PET-OMat-S (machine-learned potential) gives C (carbon) [Fd-3m] a volume of 6 Å³ per atom. Measurements on it find a volume of 5.67 Å³/atom (diffraction). PET-OMAD-S (machine-learned potential) predicts that HfV3Si4 [Pmm2] has a volume of 14 Å³ per atom. PBEsol gives ordered CdS0.4Se0.4Te0.2 [I-4m2] ([001] axis strained uniaxially by -1.5%) a volume of 28 Å³ per atom. PBEsol gives LiMnPO4 [Pnma] (+1.5% uniaxial strain along [001]) (remark: not the ground state) a volume of 11 Å³ per atom. Experiment gives unstrained LiMnPO4 (Pnma) a volume of 10.81 Å³/atom (diffraction). LDA gives ZrMoCN [P3m1] a volume of 11 Å³ per atom. PBEsol gives In2NP [R3m] a volume of 20 Å³ per atom. r2SCAN predicts that ordered HfGe0.5Si0.5Te [P-4m2] ((001) plane strained biaxially by +3%) (remark: doubtful: it relaxed to a cell whose proportions differ from the given one's by over 8%) has a volume of 24 Å³ per atom. SevenNet-l3i5 (machine-learned potential) predicts that In2PAs [P-4m2] (at 1 GPa) has a volume of 28 Å³ per atom. SevenNet-l3i5 (machine-learned potential) predicts that BaSrZr2O6 [Amm2] (+3% biaxial strain in the (001) plane) has a volume of 16 Å³ per atom. PBEsol gives Ba2CaWS6 [I4/m] (-3% biaxial strain in the (001) plane) a volume of 23 Å³ per atom. rSCAN gives LiC6 [P6/mmm] a volume of 8 Å³ per atom. LDA gives IrAgO3 [Fd-3m] a volume of 12 Å³ per atom. MACE-MPA-0 (machine-learned potential) gives CrVP2 [Imm2] a volume of 13 Å³ per atom. GFN1-xTB (tight binding) predicts that zinc-blende silicon carbide ([110] axis strained uniaxially by +3%) has a volume of 11 Å³ per atom. When unstrained SiC (F-43m) is measured, the volume is 10.35 Å³/atom (diffraction). r2SCAN predicts that perovskite sodium zinc fluoride ((001) plane strained biaxially by +3%) has a volume of 12 Å³ per atom. In experiments on unstrained NaZnF3 (Pnma), the volume is 11.72 Å³/atom (293 K, diffraction). PBEsol predicts that TaVO5 [Pm] has a volume of 12 Å³ per atom. Experiment gives TaVO5 (Pnma) a volume of 16.19 Å³/atom (diffraction). PBEsol gives PbZnSeTe [Fmmm] (6 GPa) a volume of 22 Å³ per atom. LDA gives ordered In0.5Al0.5N [P3m1] ((0001) plane strained biaxially by -1%) a volume of 12 Å³ per atom. PBE predicts that InBPAs [R3m] has a volume of 20 Å³ per atom. PBE gives KCo4Sb12 [Im-3] a volume of 23 Å³ per atom. PBEsol predicts that cubic STO [Pm-3m] has a volume of 12 Å³ per atom. Measurements on it find a volume of 11.91 Å³/atom (diffraction). PET-OMat-S (machine-learned potential) predicts that Ag2VNbO6 [R3] has a volume of 12 Å³ per atom. PBE predicts that ordered KCl0.5I0.5 [P4/mmm] (1 GPa) has a volume of 33 Å³ per atom. PET-MAD-S 1.6 (machine-learned potential) gives ordered Ba0.5Sr0.5Pt5 [P6/mmm] a volume of 19 Å³ per atom.